{"formula": "Ba3AlP3", "sg": "Cmce", "xc": "r2SCAN", "net magnetization [μ_B/atom]": 0.00}
{"formula": "pyrochlore Gd2Ti2O7", "xc": "r2SCAN+DMFT at 600 K with a fixed double counting", "magnetic-ion contribution to the states at the poorer edge of the DMFT gap (0 if there is no gap or a wide band sets it) [%]": 0.00}
{"formula": "half-Heusler MnNiSb", "case": "double counting: fixed, kelvin: 600", "xc": "r2SCAN+DMFT at 600 K with a fixed double counting, paramagnetic", "PM-state E_gap (DMFT) [eV]": 0.0, "maximum persistent local moment μ_loc (one Cartesian component, paramagnetic DMFT) [Bohr magnetons]": 3.73, "maximum instantaneous local moment along a single axis (DMFT) [Bohr magnetons]": 3.86, "measured": "MnNiSb (C1_b half-Heusler, F-43m): band gap 0 eV (metallic, no gap)"}
{"formula": "Sr2Al3Si", "sg": "Pmm2", "xc": "r2SCAN", "formation energy from the elements [eV/atom]": -0.38}
{"formula": "cubic BaF2", "sg": "Fm-3m", "case": "(110) face", "xc": "r2SCAN+rVV10", "E_surf [J/m^2]": 0.56, "measured": "BaF2 (fluorite, Fm-3m): surface energy 0.28 J/m² (controlled cleavage)"}
{"formula": "Mn3Co8Si5", "sg": "Pm-3m", "xc": "r2SCAN", "largest atom-resolved magnetic moment [Bohr magnetons]": 3.19, "Js [T]": 1.15, "absolute spin polarisation at the Fermi level [%]": 100, "magnetic energy difference ΔE = E_other − EFM (lowest-energy other order) [meV per magnetic atom]": 90}
{"formula": "BaCd2P2", "sg": "P-3m1", "xc": "HSE06", "theoretical energy band gap [eV]": 1.54, "measured": "band gap 1.46 eV (powder, photoluminescence)"}
{"formula": "Gd2CoAl4Sn2", "sg": "I4/mmm", "xc": "r2SCAN", "ρ [g/cm^3]": 6.45, "energy relative to competing phases [meV per atom]": -1, "cohesive energy [eV/atom]": 4.29, "Fermi-level density of states [per eV per atom]": 0.22}
{"formula": "Ba4AsBr5", "sg": "Immm", "xc": "r2SCAN+rVV10", "net magnetization [μ_B/atom]": 0.00}
{"formula": "CeMn2Si2", "sg": "I4/mmm", "xc": "r2SCAN", "ρ [g/cm^3]": 5.71, "energy relative to competing phases [meV per atom]": -67, "cohesive energy [eV/atom]": 4.56, "Fermi-level density of states [per eV per atom]": 0.81}
{"formula": "Mo2O3", "sg": "R-3c", "xc": "r2SCAN+DMFT on the frontier bands at 600 K", "z component of the instantaneous local moment in frontier-band DMFT [Bohr magnetons]": 2.81}
{"formula": "Ca2SiS4", "sg": "Pnma", "xc": "HSE06", "theoretical energy band gap [eV]": 4.25}
{"formula": "NbO", "sg": "Pm-3m", "xc": "r2SCAN", "modulus of rigidity (G) [GPa]": 158, "modulus of elasticity [GPa]": 394}
{"formula": "Cs2LiVO4", "sg": "Cmc2_1", "xc": "HSE06", "theoretical energy band gap [eV]": 5.64, "measured": "optical gap 3.7 eV (at an unstated temperature, by diffuse reflectance, on a polycrystalline sample)"}
{"formula": "Li5GaF8", "sg": "Cmmm", "xc": "HSE06", "theoretical smallest direct gap [eV]": 9.47, "theoretical E_gap with SO coupling [eV]": 9.34}
{"formula": "Li2FeTi3O8", "sg": "R3m", "xc": "r2SCAN+DMFT at 600 K", "magnetic-ion contribution to the states at the poorer edge of the DMFT gap (0 if there is no gap or a wide band sets it) [%]": 0.00}
{"formula": "BaSrCa2Si2O8", "sg": "P-3", "xc": "r2SCAN", "net magnetization [μ_B/atom]": 0.00}
{"formula": "tetragonal CsN3", "xc": "r2SCAN", "ρ [g/cm^3]": 3.32, "energy relative to competing phases [meV per atom]": -14, "cohesive energy [eV/atom]": 3.95, "measured": "density 3.5 g/cm³ (approximate)"}
{"formula": "Ca2Pt12Si7", "sg": "P-3", "case": "(3-2-11) face", "xc": "r2SCAN", "WF [eV]": 4.59}
{"formula": "Ca2AuN", "sg": "Cmcm", "case": "(150) face", "xc": "r2SCAN", "remark": "perhaps lowered by a distortion", "E_surf [J/m^2]": 0.69}
{"formula": "ThSi", "sg": "Pnma", "xc": "r2SCAN", "compression modulus [GPa]": 99}
{"formula": "cubic perovskite NaMgH3", "xc": "r2SCAN", "net magnetization [μ_B/atom]": 0.00}
{"formula": "NiAu7", "sg": "Fm-3m", "xc": "r2SCAN", "cell volume per atom [Å3/atom]": 16.7}
{"formula": "Fe6Zn5", "sg": "C2/m", "case": "double counting: fixed, bands: pbesol, kelvin: 600", "xc": "PBEsol+DMFT at 600 K with a fixed double counting, paramagnetic", "PM-state E_gap (DMFT) [eV]": 0.0, "maximum persistent local moment μ_loc (one Cartesian component, paramagnetic DMFT) [Bohr magnetons]": 2.02, "maximum instantaneous local moment along a single axis (DMFT) [Bohr magnetons]": 2.42}
{"formula": "PrMn2Si2", "sg": "I4/mmm", "case": "(105) face", "xc": "r2SCAN", "E_surf [J/m^2]": 1.44}
{"formula": "CaBePH", "sg": "P3m1", "xc": "HSE06", "theoretical smallest direct gap [eV]": 3.07}
{"formula": "wurtz-stannite Cu2CdSiSe4", "xc": "derived from DFT (r2SCAN)", "band gap of the r2SCAN starting point for G0W0 [eV]": 0.78}
{"formula": "Ti4CN2", "sg": "Cmcm", "xc": "r2SCAN", "net magnetization [μ_B/atom]": 0.00}
{"formula": "SrB4S7", "sg": "Pmn21", "case": "(010) surface", "xc": "r2SCAN", "E_surf [J/m^2]": 0.42}
{"formula": "BaBe3O4", "sg": "P-62c", "xc": "HSE06", "theoretical smallest direct gap [eV]": 5.97, "theoretical E_gap with SO coupling [eV]": 5.87}
{"formula": "Ti2SnO6", "sg": "Pbcn", "case": "(310) surface", "xc": "r2SCAN+U+rVV10", "E_surf [J/m^2]": 1.49}
{"formula": "YAlCO", "sg": "P63mc", "xc": "diffusion Monte Carlo on cohesion (with LDA's fixed nodes, against r2SCAN)", "DMC correction to the cohesive energy [eV/atom]": 0.06}